Simulation summary

Task: estimate the PBE+D3(BJ) result for Mg₂CdPb intermetallic [F4̄3m] (constrained to the Li₂CdPb lattice).
Answer: average DOS within approximately ±0.2 eV of the Fermi level 0.367 states/eV per atom

Q: What does optB88-vdW give for the niobium arsenide Nb₅As₆ [P6₃/mcm] (remark: doubtful: it includes the strain energy of another functional's geometry)?
A: The formation energy per atom is -0.3 eV atom⁻¹.

Q: What does PBE give for ordered EuSe₀.₅Te₀.₅ [R3̄m] (biaxially strained by -1.6% in the (0001) plane)?
A: The average Fermi velocity is 1.466 10⁵ m/s, the largest atomic spin magnetic moment is 6.600 Bohr magnetons, the energy difference ΔE with respect to the unstrained lattice is 3.947 meV atom⁻¹ and the average in-plane stress (tensile positive) is -1.133 GPa.

Q: What does MACE-MPA-0 (machine-learned potential) give for Sr2IrNiO6 [I4/m] (at 8 GPa)?
A: The atomic volume is 12 Å3/atom.

Q: What does r2SCAN+D3(BJ) give for selenium [P3₁21] ([0001] axis strained uniaxially by +2%)?
A: The calculated bandgap energy is 0.4 eV.
As measured, unstrained Se (P3121) has a band gap of 1.79 eV.

Task: estimate the HSE06 result for scheelite yttrium niobate.
Answer: calculated bandgap energy 5.4 eV
As measured, YNbO4 (monoclinic fergusonite, C2/c) has a band gap of 4.55 eV (powder, UV-vis diffuse reflectance).

Task: estimate the LDA result for CoAg intermetallic [P3̄m1].
Answer: net spin moment 0.8 μB per atom

Task: estimate the PBEsol result for the calcium nickel phosphide Ca₂Ni₆P₅ [I4/mmm] (at a pressure of 6 GPa).
Answer: atomic volume 13 Å3/atom

Q: What does MACE-MPA-0 (machine-learned potential) give for magnesium germanium nitride [R3m] ((0001) in-plane biaxial strain of +1.5%, no out-of-plane cell relaxation)?
A: The lowest Γ-point phonon frequency excluding acoustic modes (imaginary reported as negative) is 153.6 1/cm.

Task: estimate the PBEsol result for a sheet of ZnO (on the lattice of NiO).
Answer: ionisation energy 2.9 eV

Task: estimate the MEAM (force field) result for magnesium [Fm3̄m].
Answer: modulus of rigidity (Hill average) 18.29 GPa, modulus of elasticity (Hill average) 47.07 GPa, elastic stiffness constant C11 52.04 GPa, elastic stiffness constant C12 29.14 GPa, elastic stiffness constant C44 25.03 GPa and ν_VRH 0.287
As measured, Mg (P63/mmc) has a Poisson's ratio of 0.29 (isotropic). As measured, Mg (hcp, P63/mmc) has a Young's modulus of 44 GPa. As measured, Mg (hexagonal, P63/mmc) has a shear modulus of 17.7 GPa.

Task: estimate the LDA result for a nanosheet of SnSeTe (remark: doubtful).
Answer: work function Φ 5.2 eV